{"formula": "Y2ScAlN4", "sg": "R-3m", "case": "C substituting for N (next to 3 Al and 3 Y), 1 in 16", "xc": "GGA-PBE", "computed gap between the highest occupied and lowest unoccupied levels [eV]": 0.000}
{"formula": "NaAlSi", "sg": "P4/nmm", "case": "(100) surface, 8.1 Å film", "xc": "r²SCAN", "computed band gap [eV]": 0.20, "experiment": "bulk NaAlSi (P4/nmm): band gap 0 eV (a metal, no gap)"}
{"formula": "S1 Se1 W1", "sg": "#12", "case": "sheet, 3-layer slab", "xc": "MACE-MPA-0+D3(BJ) (machine-learned potential)", "cleaving energy [J/m2]": 0.53}
{"formula": "Ge2 S1 Se1", "sg": "#26", "case": "sheet, 2-layer slab", "xc": "rev-vdW-DF2", "remark": "doubtful", "ionization energy [eV]": 4.91, "experiment": "Ge2 S1 Se1 (alloy, Pnma): ionisation energy 5.6 eV (XPS)"}
{"formula": "Al1 Au1 Ga1", "sg": "#166", "case": "neutral Al interstitial (Al_i), 24-atom simulation cell, with respect to the elemental phases", "xc": "GGA-PBE", "remark": "doubtful: it includes the strain energy of another functional's geometry", "defect formation energy [eV]": 1.52}
{"formula": "Cd1 S1 Se1 Zn1", "sg": "#156", "case": "neutral antisite Se on the S sublattice (Se_S), -1.5% biaxial strain in the (0001) plane of the ordered structure, 36-atom supercell", "xc": "DFT-LDA", "computed largest Eg near the Fermi energy [eV]": 0.484, "computed gap between the highest occupied and lowest unoccupied levels [eV]": 0.484, "experiment": "Cd0.5Zn0.5S0.5Se0.5 (wurtzite, P63mc): band gap 2.43 eV (film, 300 K, optical transmission)"}
{"formula": "Hg1 S6 Te2 Zn7", "sg": "#156", "case": "neutral antisite Te on the S sublattice (Te_S) (site 2 of 6), 48-atom simulation cell, with respect to the elemental phases", "xc": "PET-OMAD-S (machine-learned potential)", "defect formation energy [eV]": 0.64}
{"formula": "Al2 As5 In4 P1", "sg": "#8", "xc": "SevenNet-l3i5 (machine-learned potential)", "transverse sound velocity vt of the polycrystalline aggregate [km/s]": 2.340, "θD from elastic constants [K]": 259.3}